First-principles data

[DFT (r2SCAN)] Rb2Cr2O7 (rubidium dichromate) [C2/c]: cell volume per atom = 18 A^3/atom [measured: volume = 17.69 Å³/atom (diffraction)]
[DFT (r2SCAN)] Y2Ni5Cu5 intermetallic [Pmmm], H_i center: interstitial hydrogen binding energy = 0.27 eV, lattice volume expansion due to a single hydrogen interstitial = 2.1 Å^3, change in total magnetic moment of the cell on adding one H atom = 0.00 Bohr magnetons
[DFT (r2SCAN)] fcc rhodium metal, neutral Vac_Rh center: change in total cell magnetization due to one vacancy = 0.00 Bohr magnetons
[BEEF-vdW, on RPBE's structures] PrCuGa2 intermetallic [Cmmm], (131) surface: H adsorption energy (BEEF-vdW) = -0.27 eV, S adsorption energy (BEEF-vdW) = -2.19 eV, E_ads(H) − E_ads(S) (BEEF-vdW) = 1.92 eV
[DFT (r2SCAN)] Hf5C4N [Immm]: bulk modulus B0 = 253 GPa
[r2SCAN+rVV10] chromium tin selenide (CrSnSe3) [R-3]: largest atom-resolved magnetic moment = 2.98 Bohr magnetons, saturation magnetic polarisation Js = 0.29 T, energy gain of the FM state over the most stable alternative spin configuration = 7 meV per magnetic atom
[r2SCAN+rVV10] SnGeSe2 [Pmc21]: density ρ = 5.73 g/cc, E_compound − E_competing phases = 21 meV/atom, E_coh per atom = 3.57 eV per atom
[DFT (PBEsol)] Y4Al2O9 [P21/c], compare: mixture: band gap calculated with the PBEsol functional = 4.33 eV
[hybrid DFT (HSE06)] rubidium sodium oxide (RbNaO) [P4/nmm]: calculated min. direct gap = 3.80 eV
[DFT (r2SCAN)] chalcopyrite ZnGeSb2 [I-42d], (103) surface: E_surf = 0.7 J/m^2
[r2SCAN, without spin-orbit coupling, over all directions] BaTa2O6 (barium metatantalate) [Pbam]: average electron effective mass = 1.71 m0
[DFT (PBEsol)] Zr10Al3Sb3 [P-62m]: cell volume per atom = 21 A^3/atom
[hybrid DFT (HSE06)] barium copper bromide (BaCuBr3) [P21/c]: calculated electronic band gap = 4.1 eV
[HSEsol] lead gallium tin telluride (Pb11GaSn4Te16) [Cm]: net magnetization = 0.0 μB per atom
[DFT (r2SCAN)] bismuth niobium sulfide (Bi2Nb3S6) [P63/mcm]: density ρ = 5.87 g/cc, E_compound − E_competing phases = -39 meV/atom, E_coh per atom = 4.84 eV per atom, DOS at the Fermi level = 0.34 per eV per atom
[r2SCAN+rVV10] AgCuZnSnS4 [I-4]: bulk modulus B0 = 73 GPa
[r2SCAN+rVV10] Sc4PS2 [Cmcm], (023) surface: work function = 3.4 eV
[r2SCAN+rVV10] cesium chromium vanadium oxide (CsCrV2O7) [P2/c] (remark: the magnetic order is undecided): net magnetization = 0.3 μB per atom
[r2SCAN+rVV10] orthorhombic indium monosulfide: calculated electronic band gap = 1.4 eV [measured: band gap = 1.9 eV (orthorhombic)]
[DFT (r2SCAN)] magnesium zirconium oxide (Mg3Zr2O7) [I4/mmm]: density ρ = 3.86 g/cc, E_compound − E_competing phases = 637 meV/atom, E_coh per atom = 5.75 eV per atom
[r2SCAN+rVV10] calcium aluminum niobium oxide (Ca2AlNbO6) [Fm-3m]: calculated electronic band gap = 3.5 eV
[r2SCAN+rVV10] ErTl7 intermetallic [P4/mmm], (001) surface: E_surf = 0.5 J/m^2
[DFT (r2SCAN)] thulium silver molybdenum oxide (TmAgMo2O8) [P2/c], (10-2) surface: E_surf = 0.5 J/m^2
[DFT (r2SCAN)] SrNb2O6 (strontium metaniobate) [Pbcn]: bulk modulus B0 = 104 GPa